Simulation summary

According to PBEsol, cubic Fe (Fm-3m) (remark: doubtful) has an average DOS within approximately ±0.2 eV of the Fermi level of 1.629 states/eV per atom, a Fermi-surface average of v_F of 3.750 10⁵ m/s, a VRH shear modulus G of 190.1 GPa, a VRH Young's modulus of 476.2 GPa, a C11 of 473.3 GPa and a C12 of 244.3 GPa. In the lab, Fe (Im-3m) shows a shear modulus of 83 GPa (298 K). In the lab, Fe (α, Im-3m) shows a Young's modulus of 210 GPa (293 K).
At the PW91 level, monoclinic NbMo3As4 (Pm) (+0.5% biaxial strain in the (001) plane) shows an average DOS within approximately ±0.2 eV of the Fermi level of 0.566 states/eV per atom.
According to PBE+D3(BJ), trigonal NbWSSe3 (P3m1) (+3% biaxial strain in the (0001) plane) has an average DOS within approximately ±0.2 eV of the Fermi level of 0.512 states/eV per atom, an energy difference ΔE with respect to the unstrained lattice of 23.00 meV/atom and an avg. in-plane stress (+ = tension) of 6.073 GPa.
According to r2SCAN, hexagonal NbAl2 (P6/mmm) has an average DOS within approximately ±0.2 eV of the Fermi level of 0.584 states/eV per atom and a Fermi-surface average of v_F of 4.248 10⁵ m/s.
According to PBE+D3(BJ), trigonal WTiSSe3 (P3m1) has an average DOS within approximately ±0.2 eV of the Fermi level of 0.201 states/eV per atom.
At the r2SCAN level, VSi (Amm2) (+0.5% uniaxial strain along [001]) shows an average DOS within approximately ±0.2 eV of the Fermi level of 0.510 states/eV per atom and a Fermi-surface average of v_F of 4.707 10⁵ m/s.
According to r2SCAN, orthorhombic Mo2RhPt (Pmm2) (+1.6% biaxial strain in the (100) plane, other dimensions held) has an average DOS within approximately ±0.2 eV of the Fermi level of 0.884 states/eV per atom.
According to r2SCAN, C15 MgCu2 has an average DOS within approximately ±0.2 eV of the Fermi level of 0.404 states/eV per atom.
At the r²SCAN+rVV10 level, cubic ScCd (Pm-3m) (on the lattice of AuCd) shows an average DOS within approximately ±0.2 eV of the Fermi level of 0.884 states/eV per atom and a Fermi-surface average of v_F of 3.686 10⁵ m/s.
At the PBE level, ZrIr2 (Fd-3m) shows an average DOS within approximately ±0.2 eV of the Fermi level of 0.964 states/eV per atom.
At the PBE level, cubic HfIn (Pm-3m) shows an average DOS within approximately ±0.2 eV of the Fermi level of 1.232 states/eV per atom and a Fermi-surface average of v_F of 3.829 10⁵ m/s.
According to PBEsol, rhombohedral Fe2PI (R-3m) has an average DOS within approximately ±0.2 eV of the Fermi level of 0.959 states/eV per atom, a Fermi-surface average of v_F of 2.040 10⁵ m/s, a spin polarisation of the electronic states near the Fermi level of -40.78 % and a maximum atom-resolved spin moment of 0.968 μB.
According to LDA (VWN), orthorhombic VNbO4 (Cmmm) has an average DOS within approximately ±0.2 eV of the Fermi level of 0.599 states/eV per atom, a spin polarisation of the electronic states near the Fermi level of 79.08 % and a maximum atom-resolved spin moment of 1.302 μB.
According to PBEsol, tetragonal Sr2TiVO6 (P4/mmm) has an average DOS within approximately ±0.2 eV of the Fermi level of 0.257 states/eV per atom, a spin polarisation of the electronic states near the Fermi level of 34.97 % and a maximum atom-resolved spin moment of 0.499 μB.
At the rev-vdW-DF2 level, tetragonal Cd2PtZn (P4/mmm) (-2.4% biaxial strain in the (001) plane) shows an average DOS within approximately ±0.2 eV of the Fermi level of 0.343 states/eV per atom and a Fermi-surface average of v_F of 9.705 10⁵ m/s.
At the r2SCAN level, CrTiN2 (P4/mmm) (-3% uniaxial strain along [001]) shows an average DOS within approximately ±0.2 eV of the Fermi level of 0.298 states/eV per atom, a Fermi-surface average of v_F of 6.098 10⁵ m/s, a spin polarisation of the electronic states near the Fermi level of -16.94 % and a maximum atom-resolved spin moment of 2.613 μB.
According to MS2, hexagonal CrNbSe4 (P-6m2) (remark: doubtful) has an average DOS within approximately ±0.2 eV of the Fermi level of 0.487 states/eV per atom.
At the PBE level, Ni (started as Fmmm) shows an average DOS within approximately ±0.2 eV of the Fermi level of 1.694 states/eV per atom, a Fermi-surface average of v_F of 2.796 10⁵ m/s, a spin polarisation of the electronic states near the Fermi level of -79.90 %, a VRH shear modulus G of 94.54 GPa, a VRH Young's modulus of 244.4 GPa and a C11 of 275.0 GPa. Experimentally, it has a shear modulus of 75 GPa (fcc), a Young's modulus of 214 GPa (293 K) and a C11 of 247 GPa (cubic, single crystal, 298 K).
At the PW91 level, cubic PdRu3 (Pm-3m) shows an average DOS within approximately ±0.2 eV of the Fermi level of 1.167 states/eV per atom and a Fermi-surface average of v_F of 5.204 10⁵ m/s.
At the PBEsol level, cubic Li2PtGa (F-43m) shows an average DOS within approximately ±0.2 eV of the Fermi level of 0.337 states/eV per atom and a Fermi-surface average of v_F of 8.682 10⁵ m/s.
According to rev-vdW-DF2, tetragonal ZrTi3NbN5 (I4mm) (+2.4% biaxial strain in the (001) plane, other dimensions held) has an average DOS within approximately ±0.2 eV of the Fermi level of 0.441 states/eV per atom, an energy difference ΔE with respect to the unstrained lattice of 24.67 meV/atom and an avg. in-plane stress (+ = tension) of 14.67 GPa.
At the PBE level, rock salt CrN (Fm-3m) (remark: not the ground state) shows an average DOS within approximately ±0.2 eV of the Fermi level of 1.129 states/eV per atom, a Fermi-surface average of v_F of 2.158 10⁵ m/s, a spin polarisation of the electronic states near the Fermi level of 72.38 % and a maximum atom-resolved spin moment of 2.470 μB. In the lab, it shows an ordered moment of 2.4 μB (for Cr, in the orthorhombic phase below the Néel point, by neutron diffraction).
According to PBE, Ta2Nb4C3 (C2/m) (C2/m order with 50% unlike pairs) has an average DOS within approximately ±0.2 eV of the Fermi level of 0.357 states/eV per atom.
At the revPBE+D3(BJ)+SOC level, orthorhombic Si2CGe (Pmn2_1) (+0.75% biaxial strain in the (001) plane) shows an average DOS within approximately ±0.2 eV of the Fermi level of 0.126 states/eV per atom.